## ZrHfS₃Te in P3m1, +1% (0001) biaxial strain, out-of-plane dimension fixed
rSCAN results
density of states within about 0.2 eV of the Fermi energy: 0.205 states/eV per atom

## WRh₂Al₃ in P4/mmm
r²SCAN results
density of states within about 0.2 eV of the Fermi energy: 0.549 states/eV per atom

## BaCuNiGa in R3m
GGA-PBEsol results
density of states within about 0.2 eV of the Fermi energy: 0.707 states/eV per atom
avg. Fermi velocity vF: 4.211 10⁵ m/s
isotropically averaged Drude plasma energy: 4.494 eV
in-plane Drude plasma frequency: 5.108 eV
intraband plasma energy for polarisation parallel to the c axis: 2.900 eV
direction-averaged resistivity scaling figure of merit (ρ0λ): 12.39 10⁻¹⁶ Ω m²

## NiW₃B₄ in Cm, +1.8% shear deformation between [100] and [010]
MGGAC results
density of states within about 0.2 eV of the Fermi energy: 0.326 states/eV per atom

## YTaGe in P4/nmm, at the lattice parameters of YZrGe
HISS+SOC results
density of states within about 0.2 eV of the Fermi energy: 0.754 states/eV per atom

## CaF2-type FeSi₂, +1% isotropic strain within the (111) plane
r²SCAN-L results
density of states within about 0.2 eV of the Fermi energy: 0.886 states/eV per atom
avg. Fermi velocity vF: 3.976 10⁵ m/s
energy difference ΔE with respect to the unstrained lattice: 1.449 meV atom⁻¹
mean in-plane stress (negative in compression): 1.980 GPa

## TaRuIrRh in Pmmm, on the lattice of TaRuIrCo
LDA results
density of states within about 0.2 eV of the Fermi energy: 0.695 states/eV per atom
avg. Fermi velocity vF: 5.149 10⁵ m/s

## L10 FePt, ε_[100] = +3%, uniaxial
GGA-PBEsol results
density of states within about 0.2 eV of the Fermi energy: 0.683 states/eV per atom
avg. Fermi velocity vF: 4.844 10⁵ m/s
spin polarization near the Fermi level: -40.83 %
maximum local spin moment: 2.943 Bohr magnetons
uniaxial stress (tension positive): 8.250 GPa
experiment: FePt (P4/mmm): ordered moment = 2.8 μB (for Fe, by neutron diffraction, on a bulk sample)

## CaCu4P2 in R-3m
HSE06 results
density of states within about 0.2 eV of the Fermi energy: 0.105 states/eV per atom

## BaCa2LaAu in P4/mmm
r²SCAN+rVV10 results
density of states within about 0.2 eV of the Fermi energy: 0.999 states/eV per atom

## MoPt4 in I4/m
mBEEF results
density of states within about 0.2 eV of the Fermi energy: 0.877 states/eV per atom

## VCr₃B₂ in Fmm2, ε_[001] = +0.8%, uniaxial
vdW-DF3-opt2 results
density of states within about 0.2 eV of the Fermi energy: 0.824 states/eV per atom
energy difference ΔE with respect to the unstrained lattice: 0.805 meV atom⁻¹
uniaxial stress (tension positive): 3.402 GPa

## Si₂CGe in P3m1
AM05 results
density of states within about 0.2 eV of the Fermi energy: 0.266 states/eV per atom
avg. Fermi velocity vF: 5.581 10⁵ m/s
isotropically averaged Drude plasma energy: 4.052 eV
in-plane Drude plasma frequency: 4.616 eV
intraband plasma energy for polarisation parallel to the c axis: 2.578 eV
direction-averaged resistivity scaling figure of merit (ρ0λ): 18.75 10⁻¹⁶ Ω m²

## In₂Sb₂SeSTe₄ in P2/m
MGGAC results
density of states within about 0.2 eV of the Fermi energy: 0.280 states/eV per atom

## Ga3AlNSb3 in Pmm2
r²SCAN results
density of states within about 0.2 eV of the Fermi energy: 0.129 states/eV per atom

## La2PdIrGa4 in Amm2
HSE06 results
density of states within about 0.2 eV of the Fermi energy: 0.457 states/eV per atom
modulus of rigidity (Hill average): 31.85 GPa
VRH-averaged elastic modulus E: 85.10 GPa
isotropic Poisson ratio (VRH): 0.336
longitudinal acoustic velocity (polycrystalline average): 3.865 km/s
transverse wave speed cT in a polycrystalline solid: 1.922 km/s

## TaW₃ in Immm, +1% isotropic strain within the (001) plane
mBEEF results
density of states within about 0.2 eV of the Fermi energy: 0.359 states/eV per atom
avg. Fermi velocity vF: 8.144 10⁵ m/s
energy difference ΔE with respect to the unstrained lattice: 4.507 meV atom⁻¹
mean in-plane stress (negative in compression): 4.814 GPa

## SrPdSn₂Si in I4mm
HSE06 results
density of states within about 0.2 eV of the Fermi energy: 0.230 states/eV per atom
modulus of rigidity (Hill average): 32.11 GPa
VRH-averaged elastic modulus E: 83.90 GPa
elastic constant C11: 103.3 GPa
elastic constant C12: 53.64 GPa
elastic constant C13: 56.97 GPa

## Hf3SSe2Te3 in P3m1, -3% biaxial strain in the (0001) plane
HSE06+D3(BJ) results
density of states within about 0.2 eV of the Fermi energy: 0.185 states/eV per atom
mean in-plane stress (negative in compression): -4.173 GPa

## Zr₄PdAg₃ in P4/mmm
LDA results
density of states within about 0.2 eV of the Fermi energy: 1.017 states/eV per atom

## MnCoSe₂ in P4̄m2
rVV10+SOC results
remark: doubtful
density of states within about 0.2 eV of the Fermi energy: 0.993 states/eV per atom
maximum local spin moment: 2.610 Bohr magnetons
maximum on-site orbital magnetic moment (absolute value): 0.083 Bohr magnetons

## V₂RhC in R3m
GGA-PBEsol results
density of states within about 0.2 eV of the Fermi energy: 0.732 states/eV per atom
avg. Fermi velocity vF: 2.844 10⁵ m/s
modulus of rigidity (Hill average): 109.3 GPa
VRH-averaged elastic modulus E: 287.9 GPa
elastic constant C11: 416.3 GPa
elastic constant C12: 181.9 GPa

## Sr₂BaAl in P4mm, at the lattice parameters of Sr₂CaAl
HSE06 results
density of states within about 0.2 eV of the Fermi energy: 0.593 states/eV per atom
avg. Fermi velocity vF: 3.324 10⁵ m/s

## HfTiN₂ in I4₁/amd
HSE06 results
density of states within about 0.2 eV of the Fermi energy: 0.312 states/eV per atom